Calculated properties

| Compound | Symmetry | Case | experiment | Functional | Remark | Result |
|---|---|---|---|---|---|---|
| ZnCP2 | R-3m, No. 166 | - | - | HISS | - | computed bandgap energy 0.00 eV |
| Ag3LiY2Ba2 | I4mm, No. 107 | - | - | HSE06 | - | D(E) averaged from about 0.4 eV below to about 0.4 eV above EF 0.741 states/eV per atom; polycrystalline shear modulus in the Voigt-Reuss-Hill approximation 15.29 GPa; Hill Young's modulus EH 39.29 GPa; frequency of the highest optical mode at Γ in the computed cell 287.9 cm^-1; formation energy referenced to the P4/mmm phases of BaYAg2 and BaYLi2 -10.86 meV/atom; ν_VRH 0.285 |
| Cu3Ir4 | R3, No. 146 | - | - | SevenNet-0 (machine-learned potential) | - | bulk elastic modulus 221 GPa |
| Mg2K3F7 | I4/mmm, No. 139 | - | - | MS0 | - | formation energy per atom -3.28 eV per atom |
| NaCl-type MgTe | - | - | MgTe (P63mc): volume = 33.00 Å³/atom (diffraction) | PET-OMAD-S (machine-learned potential) | - | cell volume per atom 25.7 A^3/atom |
| Bi2Pb2STe4 | R3m, No. 160 | - | - | rVV10 | - | lowest Γ-point phonon frequency excluding acoustic modes (imaginary reported as negative) 17.80 cm^-1 |
| ordered CaZn1.5Cd0.5GaAl | C2, No. 5 | - | - | PBEsol | - | computed bandgap energy 0.00 eV |
| SnP | R-3m | - | - | BEEF-vdW | - | computed bandgap energy 0.00 eV |
| AlKSeTe | I212121, No. 24 | - | - | mBEEF | - | cell volume per atom 33.3 A^3/atom |
| BeS | P42/mnm, No. 136 | biaxial ε∥ = +4.5%, (001) plane | - | mBJ | - | computed minimum direct band gap 5.276 eV |
| AlGeP | P3m1, No. 156 | - | - | HSE06 | - | cell volume per atom 21.4 A^3/atom |
| GaRuSr2O6 | Fm-3m, No. 225 | - | - | r2SCAN | not the ground state | formation energy per atom -2.29 eV per atom |
| OsSi4P4 | P1, No. 1 | +3% axial strain along [010] at fixed cross-section | - | HISS | - | computed minimum direct band gap 2.958 eV |
| InCuNiPd | I-4m2, No. 119 | - | - | optB88-vdW | - | formation energy per atom -0.16 eV per atom |
| Ti2CoAl | F-43m | - | - | PBEsol+SOC | - | D(E) averaged from about 0.2 eV below to about 0.2 eV above EF 1.046 states/eV per atom; highest spin moment of any atom 1.121 μB; max. abs. orbital moment on a single atom 0.021 μB |
| hexagonal GaN | - | - | band gap = 3.39 eV (wurtzite, 298 K) | PBEsol+D3 | - | computed bandgap energy 1.95 eV |
| TaNbMo2P4 | Pmm2 | - | - | HSE06 | - | formation energy per atom -0.92 eV per atom |
| NaHSe | Amm2 | - | - | r²SCAN+rVV10 | - | hole effective mass (harmonic mean over directions) 0.727 m_e |
| In4Al3P6Bi | Cm, No. 8 | - | - | PET-MAD-S 1.6 (machine-learned potential) | without LO-TO splitting | highest optical phonon frequency at Γ 430 cm^-1 |
| Al6RuIrTi | P4mm, No. 99 | - | - | PBEsol | - | cell volume per atom 17.6 A^3/atom |
| SnGeSi | P3m1, No. 156 | - | - | r2SCAN | - | cell volume per atom 25.7 A^3/atom |
| zinc blende AlP | F-43m, No. 216 | biaxial ε∥ = +1%, (110) plane | unstrained AlP (zincblende, F-43m): refractive index = 3 (298 K) | HSE06+BSE | - | index of refraction n at a wavelength of 589 nm accounting for electron-hole attraction 3.126 |
| Cu2CdHfSe2Te2 | Fmm2 | +1% biaxial strain in the (001) plane | - | HISS | - | computed minimum direct band gap 2.060 eV |
| Pt2PdBaO6 | Cmmm, No. 65 | - | - | r²SCAN+rVV10 | - | formation energy per atom -1.12 eV per atom |